Computed values

| Formula | Symmetry | System | Functional | Remark | Result | experimental value |
|---|---|---|---|---|---|---|
| Cr1 Mo4 N6 Zr1 | P3m1 | - | DFT-PBE | - | theoretical density 8.312 g/cm3; average nearest-neighbor distance 2.156 Å; a-axis lattice constant 2.889 Å; lattice parameter c 16.89 Å; mean bond length between the Zr site and its 6 nearest neighbours 2.305 Å | - |
| In1 Li1 Se4 Zn2 | I-42m | - | DFT-PBE | - | theoretical density 4.711 g/cm3; average nearest-neighbor distance 2.515 Å; a-axis lattice constant 5.837 Å; lattice parameter c 11.76 Å; mean bond length between the Li site and its 4 nearest neighbours 2.524 Å | - |
| C10 Si8 Sn1 Zr1 | R3m | - | DFT-PBEsol | - | theoretical density 4.046 g/cm3; average nearest-neighbor distance 1.908 Å; a-axis lattice constant 3.164 Å; lattice parameter c 78.78 Å; mean bond length between the Zr site and its 4 nearest neighbours 2.122 Å | - |
| Ti2GaSeS2 | C2 | - | DFT-PBEsol | - | theoretical density 5.255 g/cm3; average nearest-neighbor distance 2.473 Å; a-axis lattice constant 7.491 Å; unit cell dimension b 5.928 Å; lattice parameter c 4.650 Å; ∠(a, c) of the conventional cell 109.2 ° | - |
| LaLiGa3 | I-4m2 | - | DFT (LDA) | - | theoretical density 6.284 g/cm3; average nearest-neighbor distance 2.643 Å; a-axis lattice constant 4.207 Å; lattice parameter c 10.60 Å; mean bond length between the Li site and its 4 nearest neighbours 2.538 Å | - |
| Hg1 Mg1 S5 Zn3 | R3m | - | DFT-PBEsol | - | theoretical density 4.585 g/cm3; average nearest-neighbor distance 2.354 Å; a-axis lattice constant 3.892 Å; lattice parameter c 48.16 Å; mean bond length between the Mg site and its 4 nearest neighbours 2.417 Å | - |
| O6 Te1 W1 | P21 | - | DFT-PBEsol | - | theoretical density 6.433 g/cm3; a-axis lattice constant 3.837 Å; unit cell dimension b 7.391 Å; lattice parameter c 7.417 Å; ∠(a, c) of the conventional cell 90.00 °; mean bond length between the Te site and its 6 nearest neighbours 1.920 Å | - |
| cubic KBH4 | F-43m | +1% uniaxial strain along [110] | DFT-PBE | - | theoretical density 1.181 g/cm3; average nearest-neighbor distance 1.496 Å; minimum distance from B to its nearest neighbors 1.230 Å; longest B–neighbour distance in the first coordination sphere 1.230 Å; average transverse strain -0.254 % | unstrained KBH4 (cubic, F-43m): density = 1.178 g/cm³ |
| Ba1 Ge1 Sb2 Zn1 | P-6m2 | - | DFT-r2SCAN | - | theoretical density 5.061 g/cm3; average nearest-neighbor distance 2.882 Å; a-axis lattice constant 4.472 Å; lattice parameter c 19.66 Å; mean bond length between the Ba site and its 9 nearest neighbours 3.611 Å | - |
| C2 Cr1 Ta2 | R-3m | alternating spin-up and spin-down (11-20) planes | DFT-PBEsol | - | theoretical density 12.56 g/cm3; average nearest-neighbor distance 2.111 Å | - |
| O1 S1 Sn1 | P3m1 | - | rev-vdW-DF2 | - | theoretical density 5.150 g/cm3; average nearest-neighbor distance 2.310 Å; a-axis lattice constant 3.458 Å; lattice parameter c 5.193 Å; mean bond length between the Sn site and its 6 nearest neighbours 2.362 Å | O1 S1 Sn1 (phase not stated): density = 5.31 g/cm³ (experimental, not X-ray) |
| Mg1 Ta3 | Pm-3n | - | DFT-PBEsol | - | theoretical density 13.18 g/cm3; average nearest-neighbor distance 2.691 Å; a-axis lattice constant 5.229 Å; mean bond length between the Mg site and its 12 nearest neighbours 2.923 Å | - |
| Ca1 Ga2 P2 | R-3m | - | DFT-PBE | - | theoretical density 3.734 g/cm3; average nearest-neighbor distance 2.547 Å; a-axis lattice constant 3.879 Å; lattice parameter c 24.72 Å; mean bond length between the P site and its 3 nearest neighbours 2.451 Å | Ca1 Ga2 P2 (hexagonal, P63/mmc): density = 3.853 g/cm³ (single crystal, 200 K, X-ray density) |
| K1 Zn13 | Fm-3c | - | DFT-PBEsol | - | theoretical density 6.649 g/cm3; average nearest-neighbor distance 2.617 Å; a-axis lattice constant 12.11 Å; mean bond length between the K site and its 24 nearest neighbours 3.521 Å | a = 12.335 Å (D2_3) |
| TaMoN | I-4m2 | - | DFT-r2SCAN | - | theoretical density 12.80 g/cm3; average nearest-neighbor distance 2.139 Å; a-axis lattice constant 4.337 Å; lattice parameter c 8.028 Å; mean bond length between the Ta site and its 3 nearest neighbours 2.148 Å | - |
| cubic Na3SbSe4 | - | -1.2% (001) biaxial strain | DFT-PBE | - | theoretical density 3.954 g/cm3; average nearest-neighbor distance 2.733 Å; minimum distance from Sb to its nearest neighbors 2.519 Å; longest Sb–neighbour distance in the first coordination sphere 2.519 Å; strain component in the direction normal to (001) 1.114 % | - |
| Hf1 S3 Se1 Sn1 | P3m1 | - | rev-vdW-DF2 | - | theoretical density 5.639 g/cm3; average nearest-neighbor distance 2.590 Å; a-axis lattice constant 3.680 Å; lattice parameter c 11.86 Å; mean bond length between the Hf site and its 6 nearest neighbours 2.610 Å | - |
| Al1 As1 P2 Sb2 | P3m1 | - | DFT-PBE | - | theoretical density 3.606 g/cm3; average nearest-neighbor distance 2.541 Å; a-axis lattice constant 3.875 Å; lattice parameter c 14.43 Å; mean bond length between the Sb site and its 4 nearest neighbours 2.968 Å | - |
| Ga3 In3 N4 Sb2 | Cm | - | DFT-PBEsol | - | theoretical density 6.662 g/cm3; average nearest-neighbor distance 2.136 Å; a-axis lattice constant 12.78 Å; unit cell dimension b 3.443 Å; lattice parameter c 10.31 Å; ∠(a, c) of the conventional cell 110.2 ° | - |
| Ge2 Si1 Te8 Zr1 | C2/m | - | DFT (LDA) | - | theoretical density 6.328 g/cm3; average nearest-neighbor distance 2.780 Å; a-axis lattice constant 14.32 Å; unit cell dimension b 8.314 Å; lattice parameter c 5.667 Å; ∠(a, c) of the conventional cell 90.73 ° | - |
| LiSbF4 | R-3m | - | DFT-PBE | - | theoretical density 4.194 g/cm3; average nearest-neighbor distance 2.192 Å; a-axis lattice constant 4.032 Å; lattice parameter c 17.27 Å; mean bond length between the Sb site and its 2 nearest neighbours 2.137 Å | - |
| Al1 In1 O6 Sc2 | R3 | R3-ordered, unlike-pair fraction 46% | DFT-PBE | - | theoretical density 4.778 g/cm3; average nearest-neighbor distance 2.000 Å; a-axis lattice constant 5.294 Å; lattice parameter c 28.16 Å | - |
| Al3 As1 B3 N5 | Amm2 | - | rev-vdW-DF2 | - | theoretical density 3.030 g/cm3; average nearest-neighbor distance 1.620 Å; a-axis lattice constant 6.250 Å; unit cell dimension b 2.739 Å; lattice parameter c 16.54 Å; As-site bond distance averaged over the first neighbor shell 1.945 Å | - |
| LiInF2 | P4/mmm | - | DFT-PBE | - | theoretical density 3.863 g/cm3; average nearest-neighbor distance 2.495 Å; a-axis lattice constant 3.710 Å; lattice parameter c 4.990 Å; mean bond length between the In site and its 6 nearest neighbours 2.580 Å | - |
| ordered GaP0.5As0.5 | R-3m | - | DFT-PBEsol | - | theoretical density 5.801 g/cm3; average nearest-neighbor distance 2.567 Å; a-axis lattice constant 3.632 Å; lattice parameter c 18.45 Å; mean bond length between the Ga site and its 6 nearest neighbours 2.602 Å | - |
| ordered GaP0.5Sb0.5 | P-4m2 | P-4m2-ordered, unlike-pair fraction 50% | DFT-r2SCAN | - | theoretical density 4.995 g/cm3; average nearest-neighbor distance 2.477 Å; a-axis lattice constant 4.095 Å; lattice parameter c 23.17 Å | - |
| Al1 Ga5 N5 Sb1 | Cm | - | DFT-PBE | - | theoretical density 5.418 g/cm3; average nearest-neighbor distance 2.001 Å; a-axis lattice constant 11.96 Å; unit cell dimension b 3.273 Å; lattice parameter c 9.550 Å; ∠(a, c) of the conventional cell 111.5 ° | - |
| C15 SrIr2 | - | -1% (001) biaxial strain | DFT-PBEsol | - | theoretical density 14.13 g/cm3; average nearest-neighbor distance 2.833 Å; minimum distance from Sr to its nearest neighbors 3.145 Å; longest Sr–neighbour distance in the first coordination sphere 3.303 Å; strain component in the direction normal to (001) 1.204 % | - |
| cubic Cs2AgSbBr6 | - | - | DFT-PBEsol | - | theoretical density 4.766 g/cm3; average nearest-neighbor distance 2.988 Å; a-axis lattice constant 11.08 Å; mean bond length between the Br site and its 2 nearest neighbours 2.769 Å | a = 11.158 Å (single crystal, single-crystal X-ray diffraction) |
| Ge1 Ni2 Pd1 Si4 | Pm | - | DFT-PBE | - | theoretical density 5.608 g/cm3; average nearest-neighbor distance 2.351 Å; a-axis lattice constant 5.270 Å; unit cell dimension b 3.582 Å; lattice parameter c 6.563 Å; ∠(a, c) of the conventional cell 102.3 ° | - |
| Sn | I-43d | - | DFT-r2SCAN | doubtful | theoretical density 7.133 g/cm3 | Sn (white, tetragonal, I41/amd): density = 7.31 g/cm³ (298 K) |
| Ca1 O6 Pb2 W1 | Fm-3m | - | DFT-PBEsol | - | theoretical density 8.615 g/cm3; average nearest-neighbor distance 2.150 Å; a-axis lattice constant 8.273 Å; mean bond length between the Pb site and its 12 nearest neighbours 2.929 Å | - |